DFT results

cubic perovskite SrFeO$_{3}$ by HSE06 → net magnetization 0.80 Bohr magnetons per atom; vs experiment: saturation moment per atom = 0.7 μB (in a saturating field, 4 K, pulsed-field magnetization along [111])
α-Ga$_{2}$O$_{3}$ in R-3c, rhombohedral, (0001) surface, 6.7 Å thin film by HSE06@PBE → calculated smallest direct gap 4.939 eV; vs experiment: bulk Ga2O3 (α (corundum), R-3c): smallest direct gap = 5.3 eV
ordered Sn$_{0.5}$Ge$_{0.25}$Si$_{0.25}$ in P3m1, trigonal, (11-20) surface, hydrogen-terminated film, 4.3 Å thick by PBEsol → electron affinity (EA) 3.18 eV
LuCu$_{4}$Al$_{8}$ in Immm, orthorhombic, neutral Al-on-Cu antisite, 26-atom supercell by PBE → mean radial shift ⟨Δr⟩ of the defect's first neighbours (negative if inward) 0.040 angstrom, maximum atomic displacement in the host lattice 0.066 angstrom
GeSb$_{2}$Te$_{4}$ in R-3m, rhombohedral, substitutional Ga impurity at the Ge site, 1/4 substitution by LDA → DOS within ~0.4 eV of E$_{F}$ 0.465 states/eV per atom
GaAlAsP in Pm, Si substituting for P (site 3 of 4), 1 in 12 by PW91 → calculated width of the largest electronic gap close to E$_{F}$ 1.161 eV, calculated E$_{gap}$ (HOMO-LUMO) 0.000 eV
Hf5C2N3 in R-3m, (100) surface, 5.6 Å film by PBEsol (remark: doubtful: it includes the strain energy of another functional's geometry) → surface energy 3.88 J/m^2
NaLi$_{3}$Cr$_{2}$O$_{8}$ in C2/m, monoclinic by PBE+U (remark: doubtful: it includes the strain energy of another functional's geometry) → formation energy referenced to the Cmcm phases of Na$_{2}$CrO$_{4}$ and Li$_{2}$CrO$_{4}$ 0.237 meV atom⁻¹
β-KBiS$_{2}$ by PBE → calculated smallest direct gap 1.804 eV; vs experiment: KBiS2 (alloy, Fm-3m): band gap = 1.23 eV (diffuse reflectance)
HfO2 in Pbca by r2SCAN → calculated smallest direct gap 4.555 eV; vs experiment: HfO2 (monoclinic, P21/c): smallest direct gap = 5.61 eV (powder, 300 K, diffuse reflectance)
Sn$_{2}$Ge$_{2}$SSe$_{3}$ in Pm, monoclinic, freestanding sheet, 2-layer stack by PBE (remark: doubtful) → ionization potential (IP) 4.71 eV
AgAu$_{3}$ in Pm-3m, cubic by PET-OMAD-S (machine-learned potential) → bulk elastic modulus 145 GPa